DFT results

compound & symmetry & case & expt. & theory & volume [Å³ per atom] \\
\hline
AgCd2InS4 & I-42m, No. 121 & at a pressure of 1.5 GPa & - & PBE0 & 24 \\
Be2Pb3S3Se2 & R-3m, No. 166 & - & - & r2SCAN+SOC & 21 \\
Cd3Nb2O8 & C2/m, No. 12 & - & - & BLYP & 15 \\
Ca2AuAs & Fm-3m, No. 225 & - & - & GGA-PBEsol & 23 \\
ZrCo3Al2 & P4/mmm, No. 123 & - & - & EAM (force field) & 14 \\
TaVIr6Al4 & I4/mmm & - & - & DFT-LDA & 14 \\
CaIn2SnO6 & R3 & - & - & DFT-LDA & 13 \\
strontium zirconate (SrZrO3) & Pnma, No. 62 & ε_biax = +2% in the (001) plane & unstrained SrZrO3 (Pnma): volume 13.79 Å³/atom (diffraction) & rigid-ion Morse (force field) & 14 \\